DFT results

formula  space group  observed  method  result
K2NpO2Cl4  C2/m  -  r2SCAN+rVV10  calculated direct gap Eg^dir 1.27 eV; calculated energy gap including spin-orbit interaction 0.94 eV
Rh2NiLa6  P21/c, #14  -  r²SCAN  E_form -0.4 eV/atom
Al5ZnS8  F-43m, #216  -  r²SCAN  reflectivity at 450 nm 17 %; reflectivity at 550 nm 13 %; reflectivity at 633 nm 9 %; reflectivity at 650 nm 8 %
KH3P2O6  P21/c, #14  -  r²SCAN  hole effective mass along the b axis 11 m_e; hole band mass in a direction inclined at 2° to [001] 48 m_e
Bi2Pd4Hf3Sb2  I-42m, #121  -  r²SCAN  in-plane electron effective mass m*ab 0.19 m_e; conduction-band effective mass along c 0.91 m_e
Au2Ta4CN  P-3m1, #164  -  r²SCAN  imaginary part of the interband dielectric function at 0.5 eV 56; imaginary part of the interband dielectric function at 0.75 eV 29; imaginary part of the interband dielectric function at 1 eV 20; imaginary part of the interband dielectric function at 1.25 eV 22; imaginary part of the interband dielectric function at 1.5 eV 25; imaginary part of the interband dielectric function at 2 eV 22
BiSn3Au4Ba2  P-4m2, #115  -  r²SCAN  mean Bader charge on barium atoms 1.34 e; mean Bader charge on gold atoms -0.92 e; mean Bader charge on tin atoms 0.30 e; mean Bader charge on bismuth atoms 0.11 e
ZnAg4F7  C2/m, #12  -  r²SCAN  average volume per atom 13 A^3/atom
CdV2O(PO4)2  Pnma  -  r2SCAN+U  electric field gradient Vzz at Cd 4.17 ×10²¹ V/m²; quadrupole asymmetry parameter for cadmium 0.43
Sr2PdCu4Sb3  P-4m2  -  r²SCAN  bulk modulus B0 75 GPa
ReMgF6  R-3, #148  -  r²SCAN  Re 5d orbital occupancy per atom 4.3; band center ε_5d − E_VBM of occupied Re states -3.45 eV; F 2p orbital occupancy per atom 5.6; band center ε_2p − E_VBM of occupied F states -5.30 eV
VLi2Br4  Cmmm, #65  -  r2SCAN+U  energy above the hull (EAH) 3 meV/atom; calculated density 3.89 g/cc
OsCuAcO6  P1, #1  -  r2SCAN shifted to the HSE06 gap  calculated absorption edge offset above Eg 0.00 eV; photon energy hν at the 10 per micron onset of direct absorption 1.45 eV; linear absorption coefficient (direct transitions, 589 nm) 21 per μm; maximum theoretical PV efficiency for a 0.5-micrometer-thick absorber (direct absorption only) 32.7 %
Au2NiMg  I-4m2, #119  -  HSE06  calculated bandgap 0.0 eV
Rb3GeF7  R-3m, #166  -  r²SCAN  m* of holes parallel to the (001) plane 8.4 m_e; hole eff. mass (c direction) 6.9 m_e
ZnAuCuSc  F-43m, #216  -  r²SCAN  nearest-neighbour Cu–Zn distance 2.75 Å; nearest-neighbour Sc–Au distance 2.75 Å; nearest-neighbour Sc–Cu distance 2.75 Å
AuPdNb6  Pm-3, #200  -  r²SCAN  electric field gradient Vzz at Nb 7.99 ×10²¹ V/m²; quadrupole asymmetry parameter for niobium 0.21; unsigned quadrupole coupling constant (QCC) of Nb 61.8 MHz; highest-frequency Nb NQR line 10.3 MHz; electric field gradient Vzz at Pd 0.00 ×10²¹ V/m²; electric field gradient Vzz at Au 0.00 ×10²¹ V/m²
Tl4PdP2S8  P-1  -  r2SCAN+rVV10  mean Bader charge on thallium atoms 0.64 e; mean Bader charge on palladium atoms 0.34 e; mean Bader charge on phosphorus atoms 1.59 e; mean Bader charge on sulfur atoms -0.76 e
Ti5CuGa3  P63/mcm  -  r²SCAN  unsigned quadrupole coupling constant (QCC) of Ga 19.8 MHz; highest-frequency Ga NQR line 10.1 MHz
A15 Nb3Ge  Pm-3n  -  r²SCAN  magnetization M 0.1 μ_B/atom
Cd2Ca3O5  C2/m, #12  -  r2SCAN + spin-orbit coupling  r2SCAN band gap with spin-orbit coupling 2.28 eV
PuLi2SbSe4  P2/m, #10  -  r²SCAN  hole band mass in a direction inclined at 20° to [001] 0.29 m_e; hole effective mass mh* at 20° from the (100) normal 0.90 m_e; hole effective mass along the b axis 1.2 m_e
BiAg5Te4  Pmmn, #59  -  r2SCAN+rVV10  conduction-band effective mass 0.17 m_e
C5H22B11NSn  P-1  volume = 9.29 Å³/atom (150 K, diffraction)  r2SCAN+rVV10  average volume per atom 9 A^3/atom
FePd2Pt3  Cmmm  -  r²SCAN  DOS at the Fermi level 0.65 per eV per atom
α-lithium metagallate  -  LiGaO2 (Pna21): band gap = 5.2 eV; LiGaO2 (orthorhombic, Pna21): band gap = 5.6 eV  HSE06  calculated direct gap Eg^dir 6.12 eV; calculated energy gap including spin-orbit interaction 5.92 eV
V5CdK4O15Cl  P4, #75  volume = 16.97 Å³/atom (diffraction)  r²SCAN  average volume per atom 17 A^3/atom
Bi2TlNa2Rb3  P3m1, #156  -  r2SCAN+rVV10 shifted to the HSE06 gap  long-wavelength refractive index 3.33; ion-clamped dielectric constant 11.1; index of refraction at 589 nm 3.21; long-wavelength birefringence 0.031; birefringence at 589 nm 0.538; photon energy hν at the 1 per micron onset of direct absorption 1.11 eV
YCrUO6  P-31c  -  r2SCAN+U  energy above the hull (EAH) 50 meV/atom; calculated density 6.65 g/cc
C8H7BrO  Cc  -  r2SCAN+rVV10  shear modulus 4.6 GPa; E 12.2 GPa; Poisson's ratio σ 0.33; calculated density 1.85 g/cc; bulk modulus (K) 11.5 GPa; universal anisotropy index (5G_V/GR + KV/KR − 6) 2.9
Al2VO5  Cmcm  -  r2SCAN+U  E_form -3.0 eV/atom
Cm4Zr3TiO14  R-3m  -  r²SCAN  in-plane electron effective mass m*ab 1.5 m_e; conduction-band effective mass along c 1.7 m_e